Calculated properties

## IrAgCu2 [P4/mmm]
PBEsol results
bulk resistivity × MFP, c direction: 7.782 10⁻¹⁶ Ω m²

## hcp La [P63/mmc]
r2SCAN+SOC results
density of electronic states g(E) within roughly 0.2 eV on either side of the Fermi level: 1.771 states/eV per atom

## Al3PAs2 [I-4m2]
GW (G0W0@PBE) results
calculated band gap: 2.1 eV

## Ag2AuGe [F-43m]
r2SCAN results
average volume per atom: 18 Å^3/atom

## B2 HfRu [Pm-3m]
PBE results
density of electronic states g(E) within roughly 0.2 eV on either side of the Fermi level: 0.215 states/eV per atom
average electron speed at the Fermi level: 6.617 10⁵ m/s
direction-averaged ωp: 4.407 eV
ρ × λ (directional average): 20.77 10⁻¹⁶ Ω m²

## TiNbN2 [P-6m2]
PBEsol results
elastic stiffness constant C13: 116.9 GPa
elastic stiffness constant C33: 791.3 GPa
elastic stiffness constant C44: 147.1 GPa
direction-averaged ωp: 3.485 eV
ab-plane unscreened plasma frequency: 3.813 eV
ħω_p,c: 2.710 eV
measured: Ti0.5Nb0.5N (alloy, Fm-3m): plasma energy = 8.57 eV (film, ellipsometry), plasma energy = 8.67 eV (film, ellipsometry)

## B1 BaS, under biaxial strain of -2% in the (001) plane
HSE06@PBE results
calculated band gap: 2.9 eV
measured: unstrained BaS (rock salt, Fm-3m): band gap = 3.78 eV (indirect)

## BN [Fmm2]
rev-vdW-DF2 results
average volume per atom: 9 Å^3/atom
measured: BN (F-43m): volume = 5.91 Å³/atom (diffraction)

## B32 LiAl
LDA results
density of electronic states g(E) within roughly 0.4 eV on either side of the Fermi level: 0.182 states/eV per atom

## alpha-NaFeO2-type NaInO2, in the CuInO2 lattice
PBEsol results
calculated lowest direct bandgap: 1.292 eV
measured: unstrained NaInO2 (rhombohedral delafossite, R-3m): band gap = 3.9 eV (powder, diffuse reflectance spectroscopy)

## B2NP [Amm2], under uniaxial strain of -1.5% in the [100] direction
PBEsol on HSE06 bands+SOC results
remark: doubtful
direction-averaged μe at room temperature: 342.9 cm² V⁻¹ s⁻¹
electron mobility μe in the loading direction at room temperature: 407.0 cm² V⁻¹ s⁻¹
electron mobility μe at room temperature averaged over directions normal to the stress axis: 310.8 cm² V⁻¹ s⁻¹
orientation-averaged mobility of holes at room temperature: 804.2 cm² V⁻¹ s⁻¹
μh along the stress axis at room temperature: 193.6 cm² V⁻¹ s⁻¹
average μh normal to the stress axis at room temperature: 1110 cm² V⁻¹ s⁻¹

## Ga3P2Sb [Imm2]
PET-OMat-S (machine-learned potential) results
average volume per atom: 24 Å^3/atom

## zincblende AlSb, under uniaxial strain of +2.25% in the [111] direction
HSE06@PBE results
calculated lowest direct bandgap: 2.023 eV
measured: unstrained AlSb (F-43m): smallest direct gap = 2.22 eV (300 K)

## L12 ScAl3 [Pm-3m]
PBEsol results
remark: without LO-TO splitting
highest Γ-point phonon frequency: 337 cm^-1

## zinc-blende AlP [F-43m], at 1 GPa
r2SCAN results
effective mass of electrons: 0.32 m₀

## ScAg2Mg [Fm-3m]
PET-OMAD-S (machine-learned potential) results
isotropic aggregate VP: 4.245 km/s
transverse sound velocity vt of the polycrystalline aggregate: 2.155 km/s
ΘD (elastic): 272.4 K